At the HSE level, WMoS2Te2 (P-6m2) (at 6 GPa) (remark: doubtful: the step to a band edge, which was taken from another method's bands, may not hold here) shows a calculated lowest direct band-gap energy E_dir of 0.854 eV.
At the HSEsol level, Li1 Na1 Se2 (P3m1) (constrained to the NaLiS2 lattice) shows a calculated lowest direct band-gap energy E_dir of 1.232 eV.
At the PBE0 level, KScHf2O6 (P4/mmm) shows a calculated lowest direct band-gap energy E_dir of 4.422 eV.
At the HSE level, 2H-SnS2 (P-3m1) shows a calculated lowest direct band-gap energy E_dir of 2.721 eV. In experiments on it, the smallest direct gap is 2.88 eV (CdI2 type, single crystal, forbidden direct transitions, optical absorption).
According to HSE06+D3(BJ)-ATM, Ca2 In2 O5 (Ima2) has a calculated lowest direct band-gap energy E_dir of 2.259 eV.
According to HSE06@PBE, Ge1 O8 Si3 (P3m1) has a calculated lowest direct band-gap energy E_dir of 6.710 eV.
According to r²SCAN, MoSeTe (P-6m2) (+1.5% uniaxial strain along [1-100]) has a calculated lowest direct band-gap energy E_dir of 0.636 eV.
According to HSE, Pb2 S1 Se1 (R-3m) ((0001) plane strained biaxially by +1.5%) has a calculated lowest direct band-gap energy E_dir of 0.740 eV. Experimentally, unstrained PbS0.5Se0.5 (alloy, Fm-3m) has a band gap of 0.33 eV (300 K).